Computed values

Calculations on TlCs2Cl3 (Immm, no. 71) with r2SCAN+SOC yield a CBM effective mass of 1.00 m₀.
Calculations on HfSn3S8 (P2) with DFT-HSE06 yield a formation energy from the elements of -0.6 eV atom⁻¹.
With BEEF-vdW, we obtain for half-Heusler SnPdHf (F-43m, no. 216) a cell volume per atom of 22 Å^3/atom. Experimentally, it has a volume of 20.83 Å³/atom (diffraction).
With MACE-MPA-0 (machine-learned potential), we obtain for Ga6PdCa (P4/mmm, no. 123) a bulk elastic modulus of 58 GPa.
With PET-MAD-S 1.6+D3(BJ) (machine-learned potential), we obtain for CaCs2H2F2 (I4/mmm, no. 139) (pressure: 1 GPa) (remark: without LO-TO splitting) a highest-frequency Γ mode without LO–TO splitting of 1018 cm-1.
With DFT-PBEsol, we obtain for SrZn2Y (Fm-3m) an elastic Debye temperature θ_D of 259.8 K.
Calculations on CuAuLaCa (P3m1, no. 156) with PET-OMat-S (machine-learned potential) (remark: without LO-TO splitting) yield a highest-frequency Γ mode without LO–TO splitting of 211 cm-1.
Calculations on TmBi2O4Br (P4/mmm) (-0.75% biaxial strain in the (001) plane) with DFT-PBEsol yield an a of 3.816 Å, a lattice parameter c of 9.159 Å, a mass density of 9.097 g/cm³, an average nearest-neighbour interatomic distance of 2.385 Å, a smallest first-neighbour distance of oxygen of 2.221 Å and a maximum first-shell bond length around oxygen of 2.345 Å. Measurements on unstrained TmBi2O4Br (P4/mmm) find a = 3.853, c = 9.137 Å (powder X-ray diffraction).
With r2SCAN+D3(BJ)-ATM, we obtain for LuCuO2 (P63/mmc) (remark: without LO-TO splitting) a highest-frequency Γ mode without LO–TO splitting of 749 cm-1.
Calculations on NbSe2I2 (C2/m, no. 12) with HISS yield a computed energy gap of 2.2 eV.
Calculations on VCdO3 (Cmcm, no. 63) with PET-OMat-S (machine-learned potential) yield a cell volume per atom of 17 Å^3/atom. In the lab, VCdO3 (Pnma) shows a volume of 13.39 Å³/atom (diffraction).
With r2SCAN+D3(BJ), we obtain for Cs2KAlCl6 (Fm-3m) a lowest ω_opt(Γ) (< 0 if imaginary) of 34.33 cm-1, an average high-frequency dielectric constant of 2.628, a long-wavelength refractive index n_∞ averaged over polarisation directions of 1.621 and a double refraction (n_e − n_o) of 0.000.
With DFT-r2SCAN, we obtain for Al2AuAgO4 (P-6m2, no. 187) ([0001] axis strained uniaxially by +2%) a mean strain normal to the load axis of -0.365 %.
With rigid-ion Morse (force field), we obtain for Sn2ScLiO6 (R3, no. 146) ([0001] axis strained uniaxially by -1.2%) (remark: without LO-TO splitting) a highest-frequency Γ mode without LO–TO splitting of 801 cm-1.
Calculations on Ag3CsBr4 (Pm-3m, no. 221) with DFT (LDA) yield a cell volume per atom of 27 Å^3/atom.
With DFT-r2SCAN, we obtain for Al2Se5 (I4/m, no. 87) ([100] axis strained uniaxially by -1%) a cell volume per atom of 25 Å^3/atom.
Calculations on CuGeSbTe (R3m, no. 160) with DFT-HSE06 yield a cell volume per atom of 27 Å^3/atom.
With HSE06+D3(BJ), we obtain for Pd3TeSe5 (P3m1, no. 156) (keeping the Pt3TeSe5 lattice) a density of states N(E) averaged over approximately E_F ± 0.2 eV of 0.331 states/eV per atom.
Calculations on beta-dimagnesium silicide ((110) biaxial strain, ε = +2%) with r2SCAN0 yield a computed minimum direct band gap of 3.164 eV. Measurements on unstrained Mg2Si (Fm-3m) find a smallest direct gap of 2.17 eV (roughly, at 77 K, by reflectivity).
Calculations on Zn5S2SeTe2 (Cm, no. 8) ((001) biaxial strain, ε = +1%) with Stillinger-Weber (force field) (remark: without LO-TO splitting) yield a highest-frequency Γ mode without LO–TO splitting of 426 cm-1.
Calculations on Ga4N2AsSb (Pmm2, no. 25) with r2SCAN+rVV10 yield a computed energy gap of 0.0 eV.
With DFT-PBEsol, we obtain for HfMo2CN2 (I4mm) a ρ_0 × λ (∥ c) of 100.4 10⁻¹⁶ Ω m².
Calculations on SnPb2MgSe4 (C2/m, no. 12) (pressure: 1 GPa) with DFT-HSE06 yield a lowest ω_opt(Γ) (< 0 if imaginary) of 48.23 cm-1.
Calculations on HgPb3Te4 (R3m, no. 160) (keeping the Cd3HgTe4 lattice) with DFT (LDA) (remark: doubtful) yield a density of states N(E) averaged over approximately E_F ± 0.2 eV of 0.291 states/eV per atom.
Calculations on CdAgAsS4 (I-4, no. 82) with DFT-PBEsol yield a lowest ω_opt(Γ) (< 0 if imaginary) of 51.46 cm-1.
Calculations on Ba2SrS3 (P-3m1) with EV93 yield a hole effective mass m_h* harmonically averaged over directions of 0.686 m₀.
Calculations on titanium triselenide (P21/m, no. 11) (+1.2% [010]/[100] shear strain) with GFN1-xTB (tight binding) yield a computed energy gap of 0.0 eV.
With DFT-HSE06, we obtain for NiIr4Si2 (R-3m, no. 166) a lowest ω_opt(Γ) (< 0 if imaginary) of 114.0 cm-1.
Calculations on ZnCuPtSr (R3m, no. 160) with vdW-DF3-opt2 yield a cell volume per atom of 21 Å^3/atom.
Calculations on ScAuTe2 (R-3m) with BEEF-vdW yield a computed minimum direct band gap of 0.767 eV.
Calculations on Nb3Sb (Pm-3n, no. 223) (pressure: 8 GPa) with DFT-r2SCAN yield an a of 5.207 Å, a mass density of 9.420 g/cm³, an average nearest-neighbour interatomic distance of 2.680 Å, a smallest first-neighbour distance of niobium of 2.604 Å, a maximum first-shell bond length around niobium of 3.189 Å and a dilatation ΔV/V of -3.970 %. Measurements on Nb3Sb (A15, Pm-3n) at ambient pressure find a = 5.262 Å. Measurements on Nb3Sb (β-W, Pm-3n) at ambient pressure find a density of 9.126 g/cm³.
Calculations on alpha-B (R-3m) (+1.5% uniaxial strain along [11-20]) with DFT-r2SCAN yield a cell volume per atom of 7 Å^3/atom. In the lab, unstrained B (R-3m) shows a volume of 7.32 Å³/atom (diffraction).